r2SCAN gives Hf4IrAu in #123 a frequency of the lowest Γ-point optical mode (negative values denote imaginary frequencies) of 63.88 1/cm. HSE06 gives Ga2AlAsSb2 in #119 an E_form of 0.03 eV atom⁻¹. r2SCAN-L predicts that Ru2Ir3Ag in #123 has an average volume per atom of 14.8 Å3/atom. In experiments on SiC (F-43m), the volume is 10.35 Å³/atom (diffraction). PET-MAD-S 1.6 (machine-learned potential) predicts that 3C-SiC in F-43m has an average volume per atom of 10.3 Å3/atom. Experiment gives SiO2 (C2221) a volume of 15.08 Å³/atom (diffraction). BKS (force field) gives SiO2 in #20 an average volume per atom of 14.8 Å3/atom. r2SCAN+rVV10 gives Hf3ScP4 in #156 an average volume per atom of 18.1 Å3/atom. LDA (VWN) gives TiPtHg in #129 (+2.4% shear, axes [100] and [001]) a calculated VBM–CBM gap of 0.00 eV. PBEsol gives Rb2ThAu2S4 in #12 an E_form of -1.12 eV atom⁻¹.